Simulation summary

trigonal ordered W₀.₅Mo₀.₅S₁.₅Se₀.₅ in P3m1, trigonal, under biaxial strain of +1% in the (0001) plane
functional: rev-vdW-DF2
m_h* (harmonic average over directions): 0.664 m_0

orthorhombic YScAl₂N₄ in Pmm2, orthorhombic, -1.5% [100] uniaxial strain
functional: LDA
m_h* (harmonic average over directions): 0.429 m_0
strain energy per atom: 3.395 meV atom⁻¹
tension-positive uniaxial stress: -6.912 GPa

trigonal ordered Sc₀.₂₅In₀.₅Ga₀.₂₅N in P3m1, trigonal, (0001) in-plane biaxial strain of +2.4%, no out-of-plane cell relaxation
functional: WC
m_h* (harmonic average over directions): 0.330 m_0

Na3ScF6 in Fm-3m
functional: r2SCAN
remark: doubtful
m_h* (harmonic average over directions): 3.583 m_0

rhombohedral aluminium oxide (Al₂O₃) in R3̄, rhombohedral
functional: PBEsol
m_h* (harmonic average over directions): 1.991 m_0

monoclinic ordered W₀.₅Mo₀.₅O₃ in P2₁, monoclinic, +1.5% [100] uniaxial strain
functional: PBEsol
remark: doubtful: the cells may differ in a second way, such as a distortion that only some of them made, so their differences needn't come from the stated change
m_h* (harmonic average over directions): 1.879 m_0
strain energy per atom: 0.806 meV atom⁻¹

wurtzite InP in P63mc
functional: WC
m_h* (harmonic average over directions): 0.130 m_0
observed: InP (P63mc): hole mass 0.81 m_e (nanostructure, along c, magneto-photoluminescence up to 29 T)

BScN2 in P-4m2
functional: PBE
m_h* (harmonic average over directions): 1.359 m_0